DFT results

Experimentally, Al0.75Ga0.25N (alloy, wurtzite, P63mc) has a band gap of 5.25 eV (film, 300 K, deep-UV photoluminescence). With DFT (PBEsol), we obtain for Al3GaN4 (R3m) ((0001) biaxial strain, ε∥ = +2%, ε⊥ = 0) a computed bandgap energy of 2.86 eV. With PBEsol+DMFT, we obtain for Si2Ta3Ti (Fmm2) a largest long-lived d-shell local moment in the paramagnetic state of 0.081 μB, a largest instantaneous d-shell magnetic moment of 1.609 μB and an effective mass enhancement of 1.043.